Calculated properties

When KIO3 (P1) is measured, the density is 3.97 g/cm³ (291 K). Within r²SCAN, KIO₃ (Pna2₁, No. 33) is found to have a density of 4.00 g/cm³, an E_compound − E_competing phases of -92 meV per atom and a cohesive energy Ec of 3.12 eV per atom.

CsAgBr2 (Cmcm) was studied in optB86b-vdW, where its E_f equals -1.11 eV per atom.

Within GGA-PBEsol, Sr2TaReO6 (Fm-3m) is found to have a total magnetic moment per atom of 0.09 Bohr magnetons per atom.

Within r²SCAN, Be₂Ta (P6/mmm, No. 191) is found to have a total magnetic moment per atom of 0.00 Bohr magnetons per atom.

Within r²SCAN, ThB4 (P4/mbm) is found to have a calculated band-gap energy of 0.00 eV.

CuKS (Pnma, No. 62) was studied in r²SCAN+rVV10 with independent particles and HSE06's gap, where its ε∞ (IPA) equals 3.78, its νd equals 8.3, its variation of the optical absorption onset with polarisation equals 0.77 eV, its theoretical maximum solar cell efficiency for a film 500 nm thick equals 4.8 % and its absorption coefficient at 589 nm equals 0.00 per μm.

Sr3Nb2O7 (I4/mmm) was studied in r²SCAN+rVV10, where its ωp (maximum over directions) equals 4.26 eV and its largest minus smallest principal plasma frequency equals 3.49 eV.

K₃P₄F₃ (P2/m, No. 10) (gap: HSE06, wavelength: 589, thickness: 500) was studied in r²SCAN with independent particles and HSE06's gap, at long wavelengths, where its static refractive index in the independent-particle approximation equals 2.36 and its IPA birefringence Δn(0) in the static limit equals 0.509.

Within HSE, AuAgI₂ (I-42d, No. 122) is found to have a calculated band-gap energy of 1.52 eV.

Within GGA-PBEsol, Mo₂ScB₄ (Immm, No. 71) is found to have a V/N of 9.8 Å^3/atom.

Within r²SCAN+rVV10, averaged at 300 K, GaNi₂Zr₂Sb (P-4m2, No. 115) is found to have a mean hole effective mass mh* of 0.32 mₑ.

Within r²SCAN, SnAs₂Te₄ (R-3m, No. 166) is found to have a total magnetic moment per atom of 0.00 Bohr magnetons per atom.

As measured, InS (orthorhombic, Pnnm) has a density of 5.2 g/cm³ (298 K). Within r²SCAN, InS (Fm-3m, No. 225) is found to have a density of 5.45 g/cm³, an E_compound − E_competing phases of 167 meV per atom, a cohesive energy Ec of 3.22 eV per atom and a DOS at EF of 0.51 per eV per atom.

Al₂YGe₂ (P-3m1, No. 164) was studied in r²SCAN, where its E_f equals -0.48 eV per atom.

SrTeO₃ (Cc, No. 9) (no spin) was studied in r²SCAN, where its E_f equals -2.06 eV per atom.

ThNI (P4/nmm, No. 129) was studied in r²SCAN+D4, where its effective mass of electrons equals 0.85 mₑ.

Within r²SCAN+rVV10, ZnAu2SiSe4 (I-4) is found to have a highest hole effective mass in any crystal direction of 0.77 mₑ, a VB1–VB2 splitting at the VBM of 0.22 eV, a smallest vertical gap to the next band up among states near the conduction band edge of 1.92 eV, a minimum energy spacing between the highest and second-highest valence bands near the band edge of 0.14 eV and a mean effective mass m* of the heavier charge carrier of 0.67 mₑ.

AgPd₂Mg (P4/mmm, No. 123) was studied in r²SCAN, where its density equals 9.07 g/cm³, its cohesive energy Ec equals 3.63 eV per atom and its DOS at EF equals 0.202 per eV per atom.

Within r²SCAN, RbCsO₂ (P6₃/mmc, No. 194) is found to have an E_f of -1.06 eV per atom.

Within r²SCAN, In₂CoZr₆ (P-62m, No. 189) is found to have a V/N of 21.6 Å^3/atom.

La₂NBr₃ (Ibam, No. 72) was studied in r²SCAN, where its density equals 5.30 g/cm³, its E_compound − E_competing phases equals 22 meV per atom and its cohesive energy Ec equals 4.99 eV per atom.

TlGaO2 (R32) was studied in r²SCAN, where its E_f equals -1.57 eV per atom.

Bi₃O₂S₃ (I4/mmm, No. 139) was studied in r²SCAN+rVV10, where its effective mass of electrons equals 0.24 mₑ.

In the lab, SbI3 (R-3) shows a volume of 42.20 Å³/atom (diffraction). SbI₃ (C2/m, No. 12) was studied in r²SCAN+rVV10, where its V/N equals 41.9 Å^3/atom.